First-principles data

SrAl2S4 in I422, -1.6% biaxial strain in the (110) plane by GW (G0W0 from r2SCAN) -> calculated min. direct gap 5.704 eV
trigonal AlAsGeSe in P3m1, #156 by DD-RSH-CAM -> calculated min. direct gap 1.979 eV
Cu2ZnSiSe2Te2 in Fmm2 by DFT-HSE06 -> calculated min. direct gap 1.089 eV, hole effective mass mh* harmonically averaged over directions 0.292 m_0
rhombohedral Ba3Bi4O9 in R32, #155 by DD-r2SCANH+SOC -> calculated min. direct gap 1.937 eV
orthorhombic GeSiC in Imm2, #44, uniaxial [100] strain of +3% by HSE12 (remark: doubtful) -> calculated min. direct gap 0.672 eV
rhombohedral In2Al5P3As4 in R3m, #160 by LC-ωPBE -> calculated min. direct gap 6.712 eV
tetragonal zircon bismuth vanadate by DFT-HSE06 -> calculated min. direct gap 3.876 eV
rhombohedral Na2SiSeO6 in R3, #146, (11-20)-plane biaxial strain: +2.25%, cell clamped out of plane by DFT-HSE06 -> calculated min. direct gap 4.964 eV, E(ε) − E(0) 7.307 meV atom⁻¹, direction-averaged in-plane stress σip (positive for tension) 5.098 GPa
hexagonal lithium peroxide in P-62m, #189 by optB88-vdW -> calculated min. direct gap 2.503 eV [measured: LiO (P63/mmc): optical gap = 3.0 eV (powder, 295 K, UV/Vis diffuse reflectance)]
monoclinic barium tellurite in P21/m, #11 by HISS -> calculated min. direct gap 4.326 eV [measured: smallest direct gap = 3.8 eV (powder, diffuse reflectance)]
tetragonal BeHg4Se5 in I-4, #82 by HISS -> calculated min. direct gap 0.910 eV
rhombohedral Ag2TlBiCl6 in R3, #146, (0001) plane strained biaxially by +3% by DFT-HSE06 -> calculated min. direct gap 4.153 eV
rhombohedral ScIn3AlN5 in R3m, #160 by DFT-HSE06 -> calculated min. direct gap 1.483 eV
Na2PbHgCl6 in R3, +1.5% uniaxial strain along [1-100], other dimensions held by rSCAN -> calculated min. direct gap 3.041 eV
orthorhombic BiGaO3 in Pcca, #54, (010) plane strained biaxially by +0.75% by B1WC -> calculated min. direct gap 3.075 eV
rock-salt calcium oxide in Fm-3m, #225, +1.6% [110] uniaxial strain, lateral dimensions fixed by rev-vdW-DF2 -> calculated min. direct gap 4.033 eV [measured: unstrained CaO (NaCl structure, Fm-3m): smallest direct gap = 6.88 eV (2 K, at X)]
trigonal GaAlBAs3 in P3m1, #156 by LC-ωPBE -> calculated min. direct gap 5.837 eV
cubic BeCuP in F-43m, #216 by DFT-HSE06 -> calculated min. direct gap 2.333 eV
tetragonal Y2VAsO8 in I-4m2, #119 by DFT-HSE06 -> calculated min. direct gap 5.059 eV
tetragonal Ca2HfSe4 in I4/mmm, #139 by DFT-r2SCAN -> calculated min. direct gap 0.668 eV
ZnCd4SSe4 in Imm2, +1.5% shear strain between [100] and [010] by DFT-HSE06 -> calculated min. direct gap 1.615 eV, E(ε) − E(0) 0.216 meV atom⁻¹, shear stress σs 0.171 GPa
rhombohedral MgAl2TiO6 in R3, #146, uniaxial [0001] strain of -1.2% by DD-RSH-CAM -> calculated min. direct gap 7.291 eV
trigonal CsGeO6I in P312, #149 by MS0 -> calculated min. direct gap 3.295 eV
GaAl3N4 in Cm, -1.5% biaxial strain in the (001) plane, other dimensions held by LMBJ -> calculated min. direct gap 4.954 eV [measured: GaAl3N4 (alloy, P63mc): band gap = 5.2 eV (film, doped, 295 K, photoluminescence)]
monoclinic BaSrGe4Sb4 in P2/m, #10 by r2SCANh -> calculated min. direct gap 0.296 eV
trigonal Bi2STeI2 in P3m1, #156 by r2SCAN+D3(BJ) -> calculated min. direct gap 1.446 eV
2H-molybdenum ditelluride in P63/mmc, #194, uniaxial [11-20] strain of +1% by TASK -> calculated min. direct gap 1.099 eV [measured: unstrained MoTe2 (P63/mmc): smallest direct gap = 1.03 eV (room-temperature photoluminescence)]
PbSn2ZnS4 in Cm, +3% biaxial strain in the (100) plane, other dimensions held by DFT-r2SCAN -> calculated min. direct gap 1.707 eV
tetragonal Zr2SiGeO8 in I-4m2, #119, (110) plane strained biaxially by +1% by r2SCANh -> calculated min. direct gap 6.365 eV
β-antimony tetroxide by DD-RSH-CAM -> calculated min. direct gap 4.234 eV [measured: SbO2 (Pna21): band gap = 3.26 eV (powder, UV-vis absorption at room temperature)]
trigonal Sn3GeS2Se6 in P3m1, #156, (0001) plane strained biaxially by -0.8% by HSE06+D3(BJ) -> calculated min. direct gap 1.141 eV, E(ε) − E(0) 1.493 meV atom⁻¹, direction-averaged in-plane stress σip (positive for tension) -1.272 GPa
Pb2SeTe in R-3m by DFT-HSE06 -> calculated min. direct gap 0.891 eV [measured: PbSe0.5Te0.5 (alloy, Fm-3m): band gap = 0.3 eV (300 K, optical gap)]